When As₂LaMg₂ (P-3m1) is calculated with r2SCAN+SOC, the mean atomic volume is 24 A^3/atom.
We ran DFT-PBEsol on Co₆LuScTi₄ (I4/mmm) (at 2.5 GPa) and found that its mean atomic volume is 13 A^3/atom.
We ran DFT-HSE06 on Ca2Zr3O8 (C2/m) and found that its mean atomic volume is 14 A^3/atom.
We ran Stillinger-Weber (force field) on ordered CdSe₀.₄Te₀.₆ (R3m) and found that its mean atomic volume is 31 A^3/atom.
We ran HISS on ordered SnS₀.₂Se₀.₆Te₀.₂ (R3m) (-1.5% [0001] uniaxial strain) and found that its mean atomic volume is 28 A^3/atom.
We ran DFT-PBEsol on Pd₃Ta (P6₃/mmc) and found that its mean atomic volume is 15 A^3/atom. In experiments on Pd3Ta (I4/mmm), the volume is 15.01 Å³/atom (diffraction).
When CuYZr (P4/nmm) is calculated with DFT-PBEsol, the mean atomic volume is 22 A^3/atom.
We ran DFT-PBEsol on KSbTe2 (R-3m) and found that its mean atomic volume is 35 A^3/atom.